DFT results

ordered Al0.75Ga0.25N (Pm-3m), S incorporated on the N sublattice (next to 6 Al), 1/16 substitution by r2SCAN meta-GGA => calculated maximum bandgap in the neighbourhood of the Fermi energy 2.070 eV, calculated HOMO-LUMO gap 0.000 eV [lab value: Al0.75Ga0.25N (alloy, wurtzite, P63mc): band gap 5.25 eV (film, 300 K, deep-UV photoluminescence)]
strontium hydride (SrH2) (Fm-3m), neutral vacancy on the H sublattice, supercell size: 24 atoms by HSE06 hybrid DFT => calculated maximum bandgap in the neighbourhood of the Fermi energy 2.240 eV, calculated HOMO-LUMO gap 0.000 eV
ordered Mg0.25Cd0.25Zn0.5O (Pm), Ga incorporated on the Zn sublattice (site 2 of 2), 1/8 substitution by DFT-LDA => calculated maximum bandgap in the neighbourhood of the Fermi energy 0.822 eV, calculated HOMO-LUMO gap 0.000 eV
MgCdZn4O6 (P3m1) by GGA-PBEsol => calculated maximum bandgap in the neighbourhood of the Fermi energy 0.415 eV, calculated HOMO-LUMO gap 0.415 eV
TiSnS3Se (P3m1), neutral Se-on-Sn antisite, 24-atom cell by r2SCAN+rVV10 => calculated maximum bandgap in the neighbourhood of the Fermi energy 0.498 eV, calculated HOMO-LUMO gap 0.498 eV
GeC3 (P-4m2) by GFN1-xTB (tight binding) => calculated maximum bandgap in the neighbourhood of the Fermi energy 3.231 eV, calculated HOMO-LUMO gap 3.231 eV
tetragonal silver indium sulfide by GGA-PBEsol => calculated maximum bandgap in the neighbourhood of the Fermi energy 0.268 eV, calculated HOMO-LUMO gap 0.268 eV [lab value: band gap 1.87 eV (chalcopyrite, 300 K)]
InAlGaN3 (Pmm2), neutral In vacancy (site 2 of 2), 24-atom cell by SCAN (remark: doubtful) => calculated maximum bandgap in the neighbourhood of the Fermi energy 0.442 eV
GeHfO4 (P63mc), As incorporated on the O sublattice (site 1 of 2), 1/24 substitution by r2SCAN+D3(BJ)-ATM => calculated maximum bandgap in the neighbourhood of the Fermi energy 2.011 eV, calculated HOMO-LUMO gap 1.713 eV
2H-molybdenum ditelluride, neutral vacancy on the Te sublattice, biaxial ε∥ = -2% on (0001), 24 atoms/cell by HSE06@PBE => calculated maximum bandgap in the neighbourhood of the Fermi energy 0.675 eV, calculated HOMO-LUMO gap 0.675 eV [lab value: undoped MoTe2 (P63/mmc): band gap 1.0 eV (single crystal, resistivity versus temperature)]
strontium titanium tin oxide (Sr2TiSnO6) (I4/m), neutral vacancy on the O sublattice (4-fold site), supercell size: 30 atoms by GGA-PBE => calculated maximum bandgap in the neighbourhood of the Fermi energy 1.675 eV, calculated HOMO-LUMO gap 1.675 eV
Cd2Cl3Br (P3m1) by r2SCANh+D4 => calculated maximum bandgap in the neighbourhood of the Fermi energy 4.166 eV, calculated HOMO-LUMO gap 4.166 eV
indium gallium aluminum nitride (In2Ga3AlN6) (P3m1) by r2SCAN+D3(BJ) => calculated maximum bandgap in the neighbourhood of the Fermi energy 0.815 eV, calculated HOMO-LUMO gap 0.815 eV
ordered In0.6Al0.4As0.8Sb0.2 (P1) by GGA-PBEsol => calculated maximum bandgap in the neighbourhood of the Fermi energy 0.247 eV, calculated HOMO-LUMO gap 0.247 eV
scandium indium aluminum nitride (Sc2In3AlN6) (Pm) by r2SCAN meta-GGA => calculated maximum bandgap in the neighbourhood of the Fermi energy 2.175 eV, calculated HOMO-LUMO gap 2.175 eV
Al8As7Bi (Pmm2), neutral Al-on-As antisite (site 3 of 5), 32-atom cell by GGA-PBE (remark: doubtful: the moment doesn't fit the electron count, so bands are partly filled on this k-mesh) => calculated maximum bandgap in the neighbourhood of the Fermi energy 0.301 eV, calculated HOMO-LUMO gap 0.000 eV
gallium aluminum arsenide (Ga5AlAs6) (P1), neutral Al-on-Ga antisite (site 3 of 5), supercell size: 24 atoms by HSE06@PBE => calculated maximum bandgap in the neighbourhood of the Fermi energy 1.476 eV, calculated HOMO-LUMO gap 1.476 eV
NaLiAsPN4 (I-4), neutral vacancy on the Li sublattice, supercell size: 32 atoms by GGA-PBE => calculated maximum bandgap in the neighbourhood of the Fermi energy 3.894 eV, calculated HOMO-LUMO gap 0.000 eV
ordered Mg0.75Zn0.25O (Pmm2), In incorporated on the Zn sublattice, biaxial strain: +0.75%, strain plane: (010) ({0001} in the hexagonal basis), doping level: 1 in 4 by PBE+D3 => calculated maximum bandgap in the neighbourhood of the Fermi energy 1.635 eV, calculated HOMO-LUMO gap 0.000 eV
InAlO3 (R-3), Cl substituting for O, 1 in 24 by DFT-LDA => calculated maximum bandgap in the neighbourhood of the Fermi energy 2.134 eV, calculated HOMO-LUMO gap 0.000 eV
cesium manganese iodide (CsMnI3) (P63/mmc), neutral vacancy on the I sublattice, supercell size: 30 atoms by r2SCAN meta-GGA => calculated maximum bandgap in the neighbourhood of the Fermi energy 2.539 eV, calculated HOMO-LUMO gap 0.000 eV
B2AlAsSb2 (P3m1), Bi incorporated on the Sb sublattice (4-fold site), 1/8 substitution by PBE+D3 => calculated maximum bandgap in the neighbourhood of the Fermi energy 0.672 eV, calculated HOMO-LUMO gap 0.672 eV
ordered In0.5Al0.5P0.75Sb0.25 (Pm) by GGA-PBE => calculated maximum bandgap in the neighbourhood of the Fermi energy 0.804 eV, calculated HOMO-LUMO gap 0.804 eV
Tl3SbTe3 (R3m) by SCAN => calculated maximum bandgap in the neighbourhood of the Fermi energy 0.776 eV, calculated HOMO-LUMO gap 0.776 eV